Formula  Space group  System  Functional  Remark  Magnetic moment [Bohr magnetons per atom]  lab value
Co3Pt2Ni3  P-4m2  +2% biaxial strain in the (001) plane  PW91  -  1.0  -
Fe3Pt2Ni3  Pmmm  +1% biaxial strain in the (010) plane  DFT (PBEsol)  -  1.4  -
CsCl-type MnPd  -  -  DFT (PBEsol)  not the ground state  2.2  -
tetragonal Hf2Ti2CrN5  No. 107  -  DFT (PBEsol)  -  0.2  -
CuAl2-type chromium diantimonide  -  magnetic ordering: ferromagnetic  DFT (PBE)  -  0.7  CrSb2 (I4/mcm): saturation moment per atom = 0.4 μB (saturation moment)
α-elemental iron  -  -  DFT (PBEsol)  -  2.2  saturation moment per atom = 2.22 μB (bulk)
NdZn2Si2  I4/mmm  -  DFT (PBEsol)  -  0.7  -
orthorhombic Ti3Ru2Al3  No. 25  -  DFT (PBEsol)  -  0.0  -
vanadium(IV) oxide(B)  -  (100) plane strained biaxially by +2%  DFT (PBE)  -  0.3  -
trigonal NiZn5O6  No. 156  -  DFT (PBEsol)  -  0.2  -
rhombohedral neodymium oxide fluoride  -  -4.5% biaxial (0001) strain at constant perpendicular cell length  DFT (PBEsol)  -  1.0  -
WV2MoO10  -  two-dimensional crystal, in-plane εxx = εyy = -0.5%  DFT (PBE)  -  0.1  -
rhombohedral CoAg2Al2  No. 166  collinear AFM, moments changing sign from one (11-20) plane to the next  DFT (PBE)  -  0.0  -
cubic Fe5Pd5B2  No. 216  -  DFT (PBE)  -  1.2  -
cubic double perovskite strontium nickel molybdate  -  (001) plane strained biaxially by -2%  DFT (PBEsol)  -  0.2  -
Mn6GaAgN2  Fm-3m  -  DFT-LDA  doubtful  0.4  -